Computed values

We ran r2SCAN meta-GGA on Mn₈VW₃ [P3m1, no. 156] and found that its near-Fermi-level density of states (DOS, window half-width ≈ 0.4 eV) is 1.287 states/eV per atom. We ran r2SCAN meta-GGA on Bi₂AlGa [Pmm2, no. 25] (biaxially strained by -1.5% in the (001) plane) (remark: doubtful) and found that its energy relative to the unstrained structure is 3.087 meV per atom. When distorted-rutile NbO₂ [I4₁/a, no. 88] (pressurized to 1.5 GPa) is calculated with HSE06 hybrid DFT, the calculated E_g (direct) is 1.609 eV. In the lab, FeLaO3 (Pnma) shows a volume of 12.14 Å³/atom (275 K, diffraction). When FeLaO₃ [Imma, no. 74] is calculated with HSE06 hybrid DFT, the mean atomic volume is 12 Å^3/atom. When C5H9Br4Hg2NO2 [P1] (on the lattice of C5H9Cl4Hg2NO2) is calculated with r2SCAN+rVV10, the calculated E_g (direct) is 3.231 eV. We ran vdW-DF2 on Ca8Zn6CdIn [Cmmm] and found that its near-Fermi-level density of states (DOS, window half-width ≈ 0.4 eV) is 0.653 states/eV per atom. When Ni₃Pt₄Cr [I4/mmm, no. 139] (-3.6% [001] uniaxial strain, lateral dimensions fixed) is calculated with r2SCAN meta-GGA, the near-Fermi-level density of states (DOS, window half-width ≈ 0.2 eV) is 0.998 states/eV per atom, the spin polarisation near the Fermi level is -32.69 % and the max. atomic spin moment m_s is 2.768 μ_B. When CuAg₂NTe₄ [I4̄, no. 82] is calculated with r2SCAN meta-GGA, the near-Fermi-level density of states (DOS, window half-width ≈ 0.4 eV) is 0.431 states/eV per atom. We ran rVV10 on CrIBr₂ [C2, no. 5] (antiferromagnetic order between adjacent (100) planes) and found that its mean atomic volume is 30 Å^3/atom. We ran r2SCAN meta-GGA on Fe3TlCd2 [P4/mmm] and found that its magnetic moment is 1.4 μ_B/atom. When W₇Ta [P4/mmm, no. 123] is calculated with PET-MAD-S 1.6 (machine-learned potential), the bulk modulus K is 221 GPa. We ran AM05 on Ag₄Sr [I4/mmm, no. 139] (biaxially strained by +0.8% in the (100) plane) and found that its near-Fermi-level density of states (DOS, window half-width ≈ 0.2 eV) is 0.358 states/eV per atom, its energy relative to the unstrained structure is 0.328 meV per atom and its mean biaxial stress (tension positive) is 0.194 GPa.